DFT results

When HfGeZrTiO8 (I-4) (+1.6% biaxial strain in the (001) plane) is calculated with GGA-PBEsol, the reciprocal of the direction-averaged inverse hole effective mass is 2.188 m0, the strain energy is 7.438 meV atom⁻¹ and the mean in-plane stress σ_∥ (positive = tensile) is 7.352 GPa.
We ran GGA-PBEsol on Ba2HfPbO6 (P4/mmm) and found that its length of lattice vector a is 4.211 Å, its c-axis lattice parameter is 8.402 Å, its density is 8.430 g/cm³, its average nearest-neighbour interatomic distance is 2.255 Å, its shortest Ba–neighbor distance in the first coordination shell is 2.956 Å and its longest Ba–X distance (X = first-shell neighbor) is 2.992 Å.
We ran rSCAN on FeCoGeSi (P21) ((001)-plane biaxial strain: +1.5%) and found that its average volume per atom is 11.7 Å³/atom.
When unstrained AlSb (F-43m) is measured, the smallest direct gap is 2.22 eV. We ran HSE06 hybrid DFT on AlSb (F-43m) (-1.6% uniaxial strain along [110]) and found that its calculated E_g (direct) is 2.330 eV.
We ran MACE-MPA-0 (machine-learned potential) on K2SbNbO6 (Pmm2) and found that its average volume per atom is 13.2 Å³/atom.
We ran r2SCAN+D3(BJ) on In4S3Se3 (P2/m) ((001)-plane biaxial strain: +3%) and found that its calculated E_g (direct) is 0.485 eV.
We ran MACE-MPA-0 (machine-learned potential) on BST50 (Amm2) (shear strain of +3.6% between the [010] and [001] directions) and found that its strain energy is 1.142 meV atom⁻¹ and its shear stress is 0.796 GPa.
In the lab, SiC (phase not stated) shows a shear modulus of 169 GPa (296 K, listed among synthetic fibers), a Young's modulus of 420 GPa (ceramic), a longitudinal speed of sound of 11400 m/s and a transverse speed of sound of 7.54 km/s (ceramic, armour-grade tile, density 3.152 g/cm3, ultrasonic). In the lab, SiC (α, wurtzite, P63mc) shows a Poisson's ratio of 0.16. We ran GGA-PBE on silicon carbide (Imm2) and found that its Voigt–Reuss–Hill shear modulus is 132.4 GPa, its Young's modulus (Voigt–Reuss–Hill average) is 320.0 GPa, its Poisson's ratio ν_H in the Hill approximation is 0.208, its polycrystalline P-wave velocity is 11.11 km/s and its polycrystalline transverse sound velocity is 6.745 km/s.
When InSbSTe2 (R3m) is calculated with SevenNet-0+D3(BJ) (machine-learned potential) (remark: without LO-TO splitting), the highest optical phonon frequency at Γ is 207 cm-1.
We ran PET-OMat-S (machine-learned potential) on Hf3Nb3C2N4 (Cm) and found that its ΔH_f is -1.23 eV atom⁻¹.
We ran LDA (VWN) on Ti3CN2 (Immm) and found that its electronic density of states near the Fermi level (within about 0.2 eV) is 0.367 states/eV per atom.
We ran HSE06@PBE on CdGa2GeN4 (I-4) ((001)-plane biaxial strain: +0.75%) and found that its calculated E_g (direct) is 2.042 eV.
As measured, unstrained NaNO2 (Imm2) has an optical gap of 3.22 eV (77 K, optical absorption onset). When ferroelectric sodium nitrite ((100)-plane biaxial strain: -3.6%) is calculated with PBE+D4, the calculated band gap is 2.46 eV.
We ran MACE-MPA-0 (machine-learned potential) on Pb6MgSe7 (R-3m) and found that its Voigt–Reuss–Hill shear modulus is 21.38 GPa, its Young's modulus (Voigt–Reuss–Hill average) is 55.53 GPa, its stiffness matrix element C11 is 69.22 GPa, its stiffness matrix element C12 is 30.29 GPa, its stiffness matrix element C13 is 36.23 GPa and its stiffness matrix element C33 is 69.74 GPa.
We ran GGA-PBEsol on NbMoO5 (Amm2) (-0.5% uniaxial strain parallel to [001]) and found that its length of lattice vector a is 3.797 Å, its lattice parameter b is 3.838 Å, its c-axis lattice parameter is 12.81 Å, its density is 4.784 g/cm³, its average nearest-neighbour interatomic distance is 1.897 Å and its shortest Mo–neighbor distance in the first coordination shell is 1.899 Å.
We ran DFT-LDA on L12 PdFe3 (in the ferromagnetic phase) and found that its electronic density of states near the Fermi level (within about 0.4 eV) is 1.145 states/eV per atom, its degree of spin polarisation around E_F is -59.17 % and its maximum local spin moment is 2.723 Bohr magnetons.